formula, space group, case, theory, remark, result, measured
E-phase TiNiSi, -, "V_Si^× defect, 24-atom cell", DFT-HSE06, -, density of states N(E) averaged over approximately EF ± 0.4 eV 0.380 states/eV per atom, -
BiAlO3(0 0 1), Pcca, 4.9 Å film, DFT-PBEsol, -, valence band maximum below the vacuum level 4.90 eV, -
Pt4Cu2Al9, P-1, -, r2SCAN+SOC, -, density of states N(E) averaged over approximately EF ± 0.4 eV 0.204 states/eV per atom, -
La8GeP3Te4, R-3m, -, DFT-r2SCAN, -, density of states N(E) averaged over approximately EF ± 0.4 eV 0.367 states/eV per atom, -
Na4LiI5, Immm, "V_Li^× defect, 50-atom cell", DFT-r2SCAN, -, theoretical largest eigenvalue gap in the neighborhood of the Fermi level 4.540 eV; theoretical energy of the lowest unoccupied state relative to the highest occupied state 0.000 eV, -
HfTi2O6, P1, "V_O^× defect (site 1 of 6), 36-atom cell, from the pure elements", r2SCAN+rVV10, -, defect formation enthalpy ΔHf 5.51 eV, -
Cs2K2OsO4, C2/m, -, DFT-r2SCAN, -, net magnetic moment μ 0.22 μB per atom, -
SnPtTa4S12, P-1, -, rev-vdW-DF2, -, "density of states N(E) averaged over approximately EF ± 0.4 eV 0.219 states/eV per atom; E_mix (ref. PtTa2S6 and SnTa2S6, both C2/m) 16.61 meV atom⁻¹", -
GeSe, -, "Al substituting for Ge in a sheet, 3.7% Al", r2SCAN+rVV10, -, M_tot per cell 1 μ_B; maximum local spin moment 0.255 μ_B, -
BaZn2Bi2(10-11), P-3m1, 10.8 Å film, r2SCAN+SOC, -, density of states N(E) averaged over approximately EF ± 0.2 eV 0.052 states/eV per atom, -
Ta5Ru(1 1 0), P4/mmm, 6.8 Å film, DFT-PBEsol, -, density of states N(E) averaged over approximately EF ± 0.2 eV 1.267 states/eV per atom, -
β-gallium(II) sulfide, P6_3/mmc, "Te_S defect, 1 in 16", mTASK, -, theoretical largest eigenvalue gap in the neighborhood of the Fermi level 2.733 eV; theoretical energy of the lowest unoccupied state relative to the highest occupied state 2.733 eV, "undoped GaS (beta polytype, hexagonal, P63/mmc): band gap 2.53 eV (300 K, photomodulated reflectance)"
Nb8In(1 1 0), I4/mmm, 20.8 Å film, DFT-HSE06, -, density of states N(E) averaged over approximately EF ± 0.2 eV 0.847 states/eV per atom, -
Zr2CrN3(0 1 0), Immm, 6.7 Å film, DFT-PBEsol, -, surface energy σ 1.39 J/m^2, -
ZnMoN2, P63mc, "(11-20) surface, 7.2 Å film", HSEsol, -, theoretical smallest direct gap 0.739 eV, -
uranium nitride chloride, P4/nmm, -, DFT-r2SCAN, doubtful, theoretical E_gap 0.00 eV, -
Mg2Zr2Zn, I4/mmm, -, DFT (LDA), -, density of states N(E) averaged over approximately EF ± 0.2 eV 0.709 states/eV per atom, -
zinc-blende ZnS, F-43m, "Pt_Zn defect, 1 in 16", DFT-HSE06, "doubtful: the run may have ended in a false, metastable or unconverged electronic or spin state", theoretical largest eigenvalue gap in the neighborhood of the Fermi level 1.302 eV; theoretical energy of the lowest unoccupied state relative to the highest occupied state 0.384 eV, "undoped ZnS (sphalerite, F-43m): band gap 3.7 eV (0 K)"
Ti3GaO, Cmcm, "Zr_Ti defect (site 2 of 2), 1 in 18", DFT-PBEsol, -, substitutional energy 0.35 eV, -
ZrAlMoN3, I4mm, "S substituting for N (next to 4 Al, 1 Mo and 1 Zr), 6.67% S", DFT-r2SCAN, -, density of states N(E) averaged over approximately EF ± 0.4 eV 0.361 states/eV per atom, -
HfTiSe4, -, two-dimensional (2D) nanosheet, HSEsol, -, electron affinity (EA) 5.23 eV, -
TaRuCoZn, F-43m, -, DFT-HSE06, -, density of states N(E) averaged over approximately EF ± 0.4 eV 0.076 states/eV per atom, -
L12 Ni3Fe, Pm-3m, "Au_Ni defect, 1 in 24", BEEF-vdW, doubtful: it includes the strain energy of another functional's geometry, substitutional energy 0.84 eV, -
yttrium oxytungstate, P4_2/mnm, "Ca_Y defect, 1 in 8", DFT-r2SCAN, -, length of lattice vector a 4.976 Å; cell length c 9.936 Å; mean dopant–neighbour distance over the 6 closest atoms 2.322 Å; ΔV_atom/V_atom 0.715 %, -